DFT results

We ran DFT-PBEsol on CoFePt (space group I4mm, no. 107) and found that its enthalpy of formation is -0.05 eV/atom.

When ZrTaN2 (space group P-6m2) is calculated with DFT-r2SCAN, the DOS near EF (about ±0.2 eV) is 0.446 states/eV per atom and the average electron speed at the Fermi level is 6.305 10⁵ m/s.

When FeGa3 (space group P42/mnm) (on the lattice of OsGa3) is calculated with vdW-DF-cx (remark: doubtful), the me* is 1.60 m_e.

We ran AM05 on Al2GaSb3 (space group Imm2, no. 44) (+1% uniaxial deformation along [010]) and found that its directional harmonic mean hole mass ⟨1/mh*⟩⁻¹ is 0.111 m_e.

We ran DFT-PBE on CGe4Si5 (space group I-4m2, no. 119) ((001) in-plane biaxial strain of -1%) and found that its lattice constant a is 3.738 Å, its c-axis length is 27.10 Å, its mass per unit volume is 3.884 g/cm³, its average nearest-neighbour interatomic distance is 2.287 Å, its shortest Ge nearest-neighbour distance is 2.361 Å and its longest Ge bond length in the first coordination shell is 2.369 Å.

We ran SevenNet-l3i5 (machine-learned potential) on lacunar spinel AlMo4S8 (space group F-43m, no. 216) and found that its cell volume per atom is 18.2 Å³ per atom. In the lab, it shows a volume of 17.65 Å³/atom (diffraction).

We ran PET-OMat-S (machine-learned potential) on Ir2PtRuSi8 (space group Pmm2, no. 25) and found that its enthalpy of formation is -0.46 eV/atom.

We ran PET-OMat-S (machine-learned potential) on TiP-type AsZr and found that its enthalpy of formation is -1.15 eV/atom.

We ran PW91 on O3PbSn (space group Amm2, no. 38) and found that its cell volume per atom is 14.3 Å³ per atom. Experimentally, O3PbSn (Fd-3m) has a volume of 15.39 Å³/atom (diffraction).

We ran DFT-PBE on BaSr2MgSn2O8 (space group P-3m1) (remark: doubtful) and found that its directional harmonic mean hole mass ⟨1/mh*⟩⁻¹ is 1.823 m_e.

We ran PET-OMat-S (machine-learned potential) on BaNbO6SrZr (space group F-43m, no. 216) ((110) in-plane biaxial strain of -0.8%) and found that its cell volume per atom is 14.3 Å³ per atom.

When HgPd2Sb (space group Fm-3m, no. 225) is calculated with DFT-r2SCAN (remark: doubtful), the average electron speed at the Fermi level is 7.725 10⁵ m/s.

When Zr2GeSiO8 (space group R3m) is calculated with DFT-PBE, the cell volume per atom is 24.9 Å³ per atom.

When AlNbO4 (space group P-4m2, no. 115) is calculated with GW (G₀W₀@PBE), the computed direct gap Eg,dir is 3.627 eV.

We ran SevenNet-l3i5 (machine-learned potential) on GeO8Pb2Si (space group I-4, no. 82) and found that its stiffness matrix element C44 is 17.23 GPa, its VRH Poisson's ratio is 0.385, its isotropic aggregate VP is 4.304 km s⁻¹, its isotropic aggregate VS is 1.859 km s⁻¹ and its elastic-constant Debye temperature TD is 276.5 K.

We ran rigid-ion Morse (force field) on cubic BaO3Ti (space group Pm-3m, no. 221) (+1% uniaxial deformation along [001]) and found that its strain energy per atom is 0.512 meV atom⁻¹ and its uniaxial stress σ (positive in tension) is 1.270 GPa.

When AlGaIn2O6 (space group R3, no. 146) is calculated with DFT-PBE (remark: doubtful), the directional harmonic mean hole mass ⟨1/mh*⟩⁻¹ is 1.991 m_e.

When a 2D sheet of Se6Sn2Ti (uniaxially strained by -1.5% along a shortest lattice vector) is calculated with DFT-PBEsol, the work function φ is 5.73 eV.

We ran DFT-PBEsol on Ti3Al5 (space group Pmmm) (+2% biaxial strain in the (010) plane) and found that its DOS near EF (about ±0.2 eV) is 0.626 states/eV per atom, its strain energy per atom is 8.457 meV atom⁻¹ and its mean biaxial stress (tension positive) is 4.138 GPa.

When BrPTi (space group P3m1, no. 156) is calculated with PBE+D3(BJ), the directional harmonic mean hole mass ⟨1/mh*⟩⁻¹ is 1.214 m_e, the Voigt–Reuss–Hill shear modulus is 26.31 GPa, the E_VRH is 63.63 GPa, the stiffness matrix element C11 is 112.8 GPa and the stiffness matrix element C12 is 22.69 GPa.

We ran PBE+D3(BJ) on SnMoS4 (space group P-6m2) (+3% uniaxial strain along [0001]) and found that its cell volume per atom is 20.0 Å³ per atom.

We ran PET-OMat-S (machine-learned potential) on Li4ScNbN4 (space group P2/m) and found that its Voigt–Reuss–Hill shear modulus is 108.6 GPa and its E_VRH is 251.6 GPa.

We ran DFT-PBE on Heusler AgAuZn2 ((001) in-plane biaxial strain of +2.4%) and found that its frequency of the lowest Γ-point optical mode (negative values denote imaginary frequencies) is 103.7 cm⁻¹.

When Se2Te6VW3 (space group Pm, no. 6) is calculated with rev-vdW-DF2, the DOS near EF (about ±0.4 eV) is 0.386 states/eV per atom.